revPBE predicts that Ag6STeBr2 [C2] (on the lattice of Ag6STeI2) has a calculated band gap of 0.4 eV.
DFT (r2SCAN) gives LiMoS2 [R-3m, rhombohedral] a calculated band gap of 0.0 eV.
rSCAN predicts that HfTi5C3N3 [Cm, monoclinic] has a calculated band gap of 0.0 eV.
HSE06@PBE gives 2H-MoTe2 a calculated band gap of 1.1 eV. Experiment gives it a band gap of 1.0 eV (2H, indirect, bulk).
DFT (r2SCAN) gives La3Al [Pm-3m, cubic] a calculated band gap of 0.0 eV. Experiment gives it a band gap of 0 eV (a metal, no gap).
WC gives TaTiRu2Co2 [Imm2, orthorhombic] a calculated band gap of 0.0 eV.
PW91 predicts that CaAgGaSb2 [P3m1] (+1% biaxial strain in the (0001) plane) has a calculated band gap of 0.0 eV.
DFT (PBE) predicts that AlIn3NSb3 [R3m] (+1.2% biaxial strain in the (0001) plane) has a calculated band gap of 0.0 eV.
GW (G₀W₀@LDA) predicts that orthorhombic perovskite BaTiO3 has a calculated band gap of 3.8 eV. When BaTiO3 (P4mm) is measured, the band gap is 3.3 eV (n-type).
TPSS gives In2AlPAs2 [Cm, monoclinic] ([010] axis strained uniaxially by +1.6%) a calculated band gap of 1.0 eV.
DFT (LDA) gives MgCd2ZnS4 [P3m1, trigonal] (ε_biax = +1.5% in the (0001) plane, all other strains zero) a calculated band gap of 1.3 eV.
HSE06@PBE predicts that ZnSe (biaxially strained by +3% in the (001) plane) has a calculated band gap of 2.1 eV. Experiment gives unstrained ZnSe (zincblende, F-43m) a band gap of 2.82 eV (0 K).
DFT (LDA) gives LiCaAlF6 (LiCAF) (ε_biax = +1.5% in the (0001) plane, all other strains zero) a calculated band gap of 7.4 eV. When unstrained LiCaAlF6 (Li2ZrF6 type, P-31c) is measured, the band gap is 12.65 eV.
rSCAN gives NbWAl10 [R-3] (+2% uniaxial strain along [0001], other dimensions held) a calculated band gap of 0.0 eV.
vdW-DF-cx predicts that Cu2InAlO4 [C2/m, monoclinic] has a calculated band gap of 1.0 eV.
hybrid DFT (HSE06) gives Bi2Sb2Se3Te3 [Pm, monoclinic] (biaxially strained by -1% in the (001) plane) a calculated band gap of 0.5 eV.
DFT (PBEsol) predicts that Re2TeMoO12 [P4mm, tetragonal] has a calculated band gap of 0.0 eV.
DFT (LDA) gives hexagonal BN a calculated band gap of 3.4 eV. As measured, it has a band gap of 6.4 eV (hexagonal, approximate).
DFT (LDA) predicts that Cr4MnFeB4 [P4/m] (on the lattice of Mo4MnFeB4) has a calculated band gap of 0.0 eV.
DFT (PBEsol) gives GeSiO4 [Cmmm] (on the lattice of HfSiO4) a calculated band gap of 1.2 eV.
AM05 predicts that K3ZnH5 [I4/mcm, tetragonal] (biaxially strained by +1.5% in the (001) plane) has a calculated band gap of 3.6 eV.
HSE06+D3(BJ)-ATM gives NbVO5 [Cm, monoclinic] (biaxially strained by -2.4% in the (001) plane) a calculated band gap of 3.4 eV.
DFT (PBEsol) gives CsCl-type TlCl (using the TlBr cell parameters) a calculated band gap of 2.1 eV. Measurements on unstrained TlCl (cubic, Pm-3m) find a band gap of 3.2 eV.
hybrid DFT (HSE06) predicts that cristobalite-type GeO2 [P41212, tetragonal] (biaxially strained by -1.6% in the (001) plane) has a calculated band gap of 5.0 eV. In the lab, unstrained GeO2 (rutile, P42/mnm) shows a band gap of 4.6 eV.